DFT results

1. SnGeSiN₄ in Pm, (001)-plane biaxial strain: +1%: DFT-PBE electron effective mass m* 0.26 m0
2. Th2Sn in I4/mcm, on the lattice of Th2Ge: r²SCAN+SOC DOS near E_F (about ±0.2 eV) 0.791 states/eV per atom
3. tungsten zirconium sulfide WZrS₄ in P6̄m2: PBE+D3(BJ) G_H 25.48 GPa, Young's modulus (Voigt–Reuss–Hill average) 65.98 GPa, C11 167.4 GPa, C12 72.09 GPa, C13 9.08 GPa, C33 58.78 GPa
4. antifluorite Rh₂As: optB86b-vdW K_0 204 GPa
5. intermetallic Fe₂Pt₃Pd₃ in P4mm, (001)-plane biaxial strain: +2.4%: EAM (force field) cell volume per atom 14.1 Å³/atom
6. MnCoB3 in Cmcm: DFT-PBE largest local magnetic moment (spin contribution) 1.750 μB
7. copper oxide Cu₄O₃ in I4₁/amd, under biaxial strain of -4.5% in the (001) plane, other dimensions fixed: WC magnetic moment 0.09 μB per atom
8. ordered PbZr₀.₅Ti₀.₅O₃ in I4mm: r²SCAN0 calculated energy band gap 4.42 eV
9. intermetallic V₂MnCo₃Ga₂ in Pn3̄m: DFT-PBE cell volume per atom 11.9 Å³/atom
10. hexagonal BaZrSe₃ in P6₃/mmc: DFT-PBE a-axis lattice constant 7.239 angstrom, unit cell dimension c 6.442 angstrom, crystallographic density D_x 5.287 g/cm^3, average distance from each atom to its closest neighbor 2.882 angstrom, minimum first-shell distance around Ba 3.620 angstrom, longest Ba bond length in the first coordination shell 3.800 angstrom
11. chalcopyrite InGaP2 in I-42d, +1.5% biaxial strain in the (001) plane: PET-OMAD-S (machine-learned potential) cell volume per atom 22.9 Å³/atom
12. Sc2Ge2Se5, sheet, +2% biaxial strain in its plane: DFT-PBE (remark: doubtful) hole eff. mass (directional harmonic avg.) 0.390 m0
13. vanadium tantalum selenide VTaSe₄ in Cmmm, -0.75% [001] uniaxial strain: DFT-PBE magnetic moment 0.29 μB per atom
14. ordered Ga₀.₅Al₀.₅N in P3m1, (0001)-plane biaxial strain: -3%: SevenNet-0 (machine-learned potential) energy relative to the unstrained structure 27.88 meV atom⁻¹, mean in-plane stress σ_∥ (positive = tensile) -13.99 GPa
15. Li₄TiCO₆ in C2: r²SCAN+rVV10 hole eff. mass (directional harmonic avg.) 1.923 m0
16. rubidium silver indium fluoride Rb₂AgInF₆ in Fm3̄m: DFT-PBEsol cell volume per atom 17.6 Å³/atom
17. CsKAs2F12 in P-1: PET-MAD-S 1.6 (machine-learned potential) cell volume per atom 15.3 Å³/atom
18. Al5P2As3 in R3m: HSEsol calculated energy band gap 1.97 eV
19. ordered MoSe₀.₅S₁.₅, 2D form, +2.4% uniaxial strain along the shortest lattice vector: DFT-PBEsol (remark: doubtful) conduction band minimum below the vacuum level 3.98 eV
20. ordered Hf₀.₅Ti₀.₅O₂ in P2₁2₁2: DFT-PBE cell volume per atom 11.4 Å³/atom
21. NbOS in Cmmm: DFT-PBEsol heat of formation -1.74 eV/atom
22. WMo2ReS8 in P3m1: DFT-r2SCAN DOS near E_F (about ±0.4 eV) 0.191 states/eV per atom, spin polarization near the Fermi level 56.19 %, largest local magnetic moment (spin contribution) 0.623 μB
23. ordered W₀.₅Mo₀.₅SSe in Cm, +0.8% [010] uniaxial strain: GW (G₀W₀@PBE) calculated energy band gap 1.16 eV [measured: W0.5Mo0.5SSe (alloy, P63/mmc): optical gap = 1.74 eV (nanostructure, UV-Vis absorbance)]
24. strontium zinc tungsten oxide Sr₂ZnWO₆ in Fm3̄m, at a pressure of 4 GPa: DFT-PBE cell volume per atom 12.7 Å³/atom [measured: Sr2ZnWO6 (Fm-3m) at ambient pressure: volume = 12.59 Å³/atom (diffraction)]
25. ordered MgS₀.₆Se₀.₂Te₀.₂ in Imm2: MACE-MPA-0 (machine-learned potential) heat of formation -1.26 eV/atom
26. Pb2ZrSnO6 in P4/mmm: DFT-PBE calculated direct gap E_g,dir 2.443 eV
27. WPb2 in P6222: PET-OMAD-S (machine-learned potential) K_0 111 GPa
28. Ba2CaWO6 in Fm-3m, +1.6% biaxial strain in the (001) plane: DFT-PBEsol energy relative to the unstrained structure 5.752 meV atom⁻¹, mean in-plane stress σ_∥ (positive = tensile) 4.025 GPa
29. alpha-BeCl₂: rVV10 lowest zone-center optical phonon frequency (negative if imaginary) 78.08 cm^-1
30. B2 TiRu, at a pressure of 4.5 GPa: DFT-PBEsol a-axis lattice constant 3.026 angstrom, crystallographic density D_x 8.928 g/cm^3, average distance from each atom to its closest neighbor 2.620 angstrom, minimum first-shell distance around Ru 2.620 angstrom, longest Ru bond length in the first coordination shell 2.620 angstrom, relative volume change -1.839 % [measured: TiRu (CsCl type, Pm-3m) at ambient pressure: a = 3.06 Å]
31. CoNi4Pd5 in P-6m2: DFT-PBEsol cell volume per atom 12.7 Å³/atom
32. potassium copper niobium selenide KCu₂NbSe₄ in Ama2: PET-OMat-S (machine-learned potential) cell volume per atom 26.8 Å³/atom [measured: volume = 25.42 Å³/atom (diffraction)]